| Compound | Symmetry | Case | lab value | Method | Remark | Result |
|---|---|---|---|---|---|---|
| WC-type VN | P-6m2 | - | VN (Fm-3m): volume 8.79 Å³/atom (diffraction) | PET-OMAD-S (machine-learned potential) | - | volume 8 A^3/atom |
| Al₂GaInSbAs₃ | Cm | - | - | DFT-HSE06 | - | enthalpy of formation -0.4 eV atom⁻¹ |
| Sn₂GeSi | C2 | +2.4% [100] uniaxial strain | - | DFT-r2SCAN | - | volume 28 A^3/atom |
| CuLi₂P | F-43m | - | - | DFT-r2SCAN | doubtful: two programs disagree under PBEsol | κ_l,avg (300 K) 2.345 W/mK; mean phonon thermal conductivity κ_ph at room temperature, excluding phonon-isotope scattering 2.366 W/mK |
| AlNb | P2₁3 | - | - | HISS | - | volume 17 A^3/atom |
| Rb2AuCuSe2 | C2/m | - | - | TASK | - | calculated band gap 2.3 eV |
| Al₂NiCo | P4/mmm | keeping the CoNiZn₂ lattice | - | DFT-r2SCAN | - | lowest ω_opt(Γ) (< 0 if imaginary) 192.5 cm-1 |
| GeSi₂ | I4₁/amd | (001) in-plane biaxial strain of +1.6% | - | Tersoff (force field) | - | strain energy 4.841 meV/atom; average of the two in-plane principal stresses (tension taken as positive) 2.293 GPa |